## Al4CO4 in Cmc21, #36
SevenNet-0+D3(BJ) (machine-learned potential) results
formation energy: -2.3 eV/atom
experimental value: formation enthalpy -2303 kJ/mol (powder, 298.15 K, vapour pressure measurements)

## Na2MgSnBr6 in R3, #146
r2SCAN results
hole mass (harmonic mean over directions): 3.404 m_e

## BaAgAuF6 in C2, #5
vdW-DF-C09 results
remark: without LO-TO splitting
highest zone-center phonon frequency: 557 cm-1

## CaTiPt2Ga in I-4m2, #119
r2SCAN results
density of states within about 0.2 eV of the Fermi level: 0.834 states/eV per atom

## Pt3Si2 in R-3m, #166
r2SCAN results
calculated band gap: 0.0 eV

## montroydite (HgO) in Pnma
PBEsol+D3(BJ) results
remark: doubtful: it relaxed to a cell whose proportions differ from the given one's by over 8%
volume: 14 Å³/atom
experimental value: volume 16.07 Å³/atom (diffraction)

## Hf2Ta2Al3 in P6/mmm, #191
PBEsol results
lowest optical phonon at the zone centre (negative if imaginary): 85.10 cm⁻¹
resistivity from phonons at 300 K (in the basal plane): 53.77 μΩ cm
electrons' mean free path at 300 K: 3.461 nm

## CaPdF6 in Fm-3m, #225, +3% biaxial (111) strain at constant perpendicular cell length
r2SCAN results
mean distance to the nearest neighbour: 1.970 Å
shortest distance from F to its first shell of neighbours: 1.922 Å
longest distance from F to its first shell of neighbours: 1.922 Å